DFT results

Task: estimate the RPA result for indium(III) chloride (C2/m) (geometry from r2SCAN plus rVV10 nonlocal correlation).
Answer: cohesive energy 2.82 eV per atom
Measurements on InCl3 (C2/m) find a cohesive energy of 2.92 eV per atom (heats of formation).

Q: What does SCAN give for tellurium tetrachloride (C2/c)?
A: The lattice constant a is 17.035 Å, the lattice constant b is 10.636 Å, the lattice constant c is 15.253 Å and the cell angle β is 116.50 degrees.

Task: estimate the PBE0 result for CsCl-type thallium bromide (Pm3̄m) (geometry from r2SCAN plus rVV10 nonlocal correlation).
Answer: computed least direct gap 3.09 eV
Experiment gives it a smallest direct gap of 3.02 eV.

Q: What does G₀W₀@r2SCAN give for KY(TeO₃)₂ (Pnma) (at the r2SCAN geometry)?
A: The computed band gap is 5.30 eV.

Q: What does PBE0 give for GdRh₂Si₂ (I4/mmm)?
A: The lattice constant a is 4.038 Å and the lattice constant c is 9.983 Å.
In the lab, it shows a = 4.042, c = 9.986 Å (ThCr2Si2-type tetragonal, powder X-ray diffraction).

Task: estimate the r2SCAN+D4 result for half-Heusler ZrCoSb (F4̄3m).
Answer: volume 18.5 Å³/atom

Q: What does rVV10 give for EuZn₂P₂ (P3̄m1)?
A: The lattice constant a is 4.113 Å and the lattice constant c is 6.870 Å.
Experimentally, it has a = 4.087 Å (trigonal CaAl2Si2-type, experimental lattice parameter from earlier work).

Task: estimate the r2SCAN+D3 result for Heusler Ni₂TiIn.
Answer: net moment 0.00 μB/atom

Task: estimate the AM05 result for hübnerite (manganese tungstate).
Answer: computed least direct gap 1.30 eV

Q: What does HSE06+D3 give for filled skutterudite CeOs₄P₁₂?
A: The bulk modulus is 216 GPa.
Experiment gives CeOs4P12 (Im-3) a bulk modulus of 150 GPa (filled skutterudite, LaFe4P12 type, x-ray diffraction).

Task: estimate the r2SCAN+D4, with PBEsol+U's ε∞ result for jamesonite (Pb₄FeSb₆S₁₄).
Answer: static permittivity 46.4
Experimentally, it has a static permittivity of 50 (jamesonite, 295 K, at 24 GHz).

Q: What does revPBE give for lawsonite (CaAl₂Si₂O₇(OH)₂·H₂O) (Cmcm)?
A: The lattice constant a is 5.952 Å, the lattice constant b is 9.011 Å and the lattice constant c is 13.338 Å.
When it is measured, a = 5.847, b = 8.79, c = 13.128 Å (295 K, diffraction, on the paper's own axes).

Q: What does B3LYP give for L12 FePt3 (Pm-3m)?
A: The volume is 15.5 Å³/atom.
Experiment gives it a volume of 14.42 Å³/atom (diffraction).

Task: estimate the HSEsol result for potassium magnesium carbonate (R3̄m).
Answer: bulk modulus 62 GPa
Measurements on K2Mg(CO3)2 (R-3m) find a bulk modulus of 57 GPa (single crystal, synchrotron single-crystal XRD in a diamond-anvil cell).

Task: estimate the BLYP result for GGG (gadolinium gallium garnet).
Answer: energy of formation -2.55 eV/atom

Task: estimate the G₀W₀@r2SCAN, plus r2SCAN's shift by spin-orbit coupling result for indium hydroxide (R3̄) (at the r2SCAN geometry).
Answer: computed least direct gap 5.78 eV
Experimentally, In(OH)3 (Im-3) has a band gap of 5.15 eV.

Q: What does DFT (PBE) give for ilmenite NiTiO3 (R-3) (remark: in its own antiferromagnetic order)?
A: The net moment is 0.00 μB/atom.
Experimentally, NiTiO3 (R-3) has a saturation moment per atom of 0.446 μB (in a saturating field, 1.5 K, pulsed-field magnetisation).

Q: What does r2SCAN+rVV10 give for AlB2-type scandium diboride (P6/mmm)?
A: The volume is 10.0 Å³/atom.
Experiment gives ScB2 (P6/mmm) a volume of 10.08 Å³/atom (diffraction).

Task: estimate the HSEsol result for spinel Sn3N4 (Fd-3m).
Answer: bulk modulus 208 GPa
Experiment gives it a bulk modulus of 158 GPa (powder, high-pressure X-ray diffraction in argon).

Q: What does evGW0 give for Na₂CdGe₂Se₆ (Cc) (geometry from r2SCAN plus rVV10 nonlocal correlation)?
A: The computed least direct gap is 3.19 eV.

Task: estimate the DFT-LDA result for B2 MgAg (Pm-3m).
Answer: volume 16.9 Å³/atom
In the lab, MgAg (Pm-3m) shows a volume of 18.16 Å³/atom (diffraction).

Q: What does r2SCANh give for Rb₂Zn₃(SeO₃)₄ (P2₁/c)?
A: The volume is 17.6 Å³/atom.
In experiments on Rb2Zn3(SeO3)4 (P21/c), the volume is 17.32 Å³/atom (293 K, diffraction).

Q: What does OFR2 give for full-Heusler Ru₂TiSi?
A: The energy of formation is -0.89 eV/atom.

Task: estimate the B3LYP result for tolbachite (copper(II) chloride) (remark: it relaxed far from the starting structure).
Answer: spin moment of Cu 0.60 μB
When it is measured, the ordered moment is 0.5 μB (monoclinic layered, for Cu, 2 K, neutron powder diffraction).